{"formula": "ZnGeSbP", "sg": "#24", "xc": "optB88-vdW", "bulk modulus B [GPa]": 54}
{"formula": "SnGa3IrScY2Ge", "sg": "#6", "xc": "PET-MAD-S 1.6 (machine-learned potential)", "v_t (polycrystal) [km/s]": 2.634, "Debye temperature from elastic wave velocities [K]": 320.9}
{"formula": "ZnCuNiTi", "sg": "#216", "xc": "rev-vdW-DF2", "electronic density of states near the Fermi level (within about 0.4 eV) [states/eV per atom]": 0.719}
{"formula": "ordered Hf0.375Zr0.625N", "sg": "#166", "xc": "r2SCAN meta-GGA", "unit-cell parameter a [Å]": 6.444, "lattice parameter c [Å]": 15.87}
{"formula": "NiO2F", "sg": "C2221", "case": "(110) surface, 11.9 Å film", "xc": "MS-PBEl", "remark": "doubtful", "WF [eV]": 6.30}
{"formula": "Al12Ru", "sg": "#204", "case": "v_{Al}[0], 26-atom simulation cell", "xc": "r2SCAN meta-GGA", "electronic density of states near the Fermi level (within about 0.4 eV) [states/eV per atom]": 0.276}
{"formula": "Sr2MgZn", "sg": "R3m", "xc": "DFT (PBEsol)", "electronic density of states near the Fermi level (within about 0.4 eV) [states/eV per atom]": 0.963}
{"formula": "ordered Sc2S0.5Te2.5", "sg": "#12", "case": "(100) surface, t_film = 8.4 Å", "xc": "HSE06 hybrid DFT", "remark": "doubtful: it includes the strain energy of another functional's geometry", "E_surf [J/m^2]": 0.20}
{"formula": "orthorhombic inverse perovskite Sr3SiO", "experiment": "band gap = 0.84 eV (powder, diffuse reflectance)", "xc": "r²SCAN+D4", "theoretical minimum direct energy gap [eV]": 0.555}
{"formula": "Ga2YLa", "sg": "#123", "case": "(110) surface, t_film = 10.2 Å", "xc": "r²SCAN+SOC", "remark": "doubtful: it includes the strain energy of another functional's geometry", "E_surf [J/m^2]": 1.01}
{"formula": "Ni2Ge3O8", "sg": "#12", "case": "(110) surface, t_film = 9.8 Å", "xc": "vdW-DF2", "net spin moment [μB/atom]": 0.31}
{"formula": "Tl2NaKO2", "sg": "#8", "case": "(010) surface, t_film = 7.1 Å", "xc": "DFT (PBEsol)", "VBM depth below vacuum [eV]": 3.81}